First-principles data

Q: What does PBE give for a (100)-oriented surface of HfNb2C3 in No. 12 (thickness t = 14.4 Å)?
A: The mean nearest-neighbor separation is 2.205 Å, the slab thickness d between the centres of the outermost atoms is 12.69 Å and the minimum interatomic distance is 2.110 Å.

Task: estimate the rev-vdW-DF2 result for a (110)-oriented surface of B1 InP (thickness t = 7.8 Å).
Answer: WF 5.1 eV
When InP (F-43m) is measured, the work function is 4.65 eV ((110) face).